First-principles data

InAlPAs (R3m); DFT-LDA; lowest zone-center optical phonon frequency (negative if imaginary) 68.42 cm-1
ScIn2AlO6 (R3); r2SCAN meta-GGA; calculated bandgap energy 3.26 eV
body-centered cubic Ni; EAM (force field) (remark: doubtful: the cell is unstable against strain in DFT); second-order elastic constant C11 45.86 GPa; second-order elastic constant C12 114.0 GPa; second-order elastic constant C44 91.97 GPa
CdSn3O4, ultrathin sheet, +2% uniaxial strain in its plane, at right angles to a shortest lattice vector, other dimensions held; DFT-LDA (remark: doubtful); electron effective mass m* 2.17 m0
Sr2NiMoO6 (Fm-3m), +2% biaxial strain in the (001) plane, other dimensions held; PET-OMat-S (machine-learned potential); energy difference ΔE with respect to the unstrained lattice 9.241 meV atom⁻¹; average in-plane normal stress (+ tensile, − compressive) 5.541 GPa
Td-TaIrTe4, +2% biaxial strain in the (001) plane; PBE+D3(BJ); energy difference ΔE with respect to the unstrained lattice 6.544 meV atom⁻¹; average in-plane normal stress (+ tensile, − compressive) 2.160 GPa
orthorhombic perovskite SrSnO3 (Pnma); r2SCAN meta-GGA; volume 13.3 A^3/atom [experiment: volume 13.07 Å³/atom (diffraction)]
NbCo2Al (P4/mmm); SevenNet-0 (machine-learned potential); second-order elastic constant C44 46.89 GPa; ν (Hill average) 0.405; speed of sound (longitudinal, polycrystalline) 6.140 km s⁻¹; speed of sound (shear waves, polycrystal) 2.458 km s⁻¹; Debye characteristic temperature from elastic data 351.5 K
LuTaO4 (Cmmm); SevenNet-l3i5 (machine-learned potential); volume 13.0 A^3/atom [experiment: LuTaO4 (P2/c): volume 11.92 Å³/atom (diffraction)]
Sn3GeSi2N8 (Pm), -3.6% biaxial strain in the (001) plane, other dimensions held; DFT (PBEsol); electron effective mass m* 0.25 m0
Mg2TiGeO6 (R3), +2.4% biaxial strain in the (0001) plane; DFT (PBEsol); unit cell dimension a 5.137 Å; lattice parameter c 13.55 Å; density 4.264 g cm⁻³; average nearest-neighbor distance ⟨d_NN⟩ 1.926 Å; shortest Ge–X distance (X in the first shell) 1.875 Å; first-shell Ge bond distance (max.) 2.008 Å
SiGeN2O (Cc), -2% uniaxial strain along [100]; DFT (PBE); first-shell Ge bond distance (max.) 1.845 Å; mean transverse strain ε_trans 0.331 %
MgZn4O5 (I-4m2), +2% biaxial strain in the (110) plane; rigid-ion Morse (force field); volume 11.8 A^3/atom
PbHgSeTe (R3m); PET-MAD-S 1.6 (machine-learned potential); volume 29.1 A^3/atom
Zn2PBr, ultrathin sheet; PET-OMAD-S (machine-learned potential); lowest zone-center optical phonon frequency (negative if imaginary) 47.36 cm-1
SiC (P-6m2); AM05; DOS near E_F (about ±0.2 eV) 0.280 states/eV per atom; average band velocity magnitude at E_F 10.94 10⁵ m/s; E − E(Pm) 411.1 meV atom⁻¹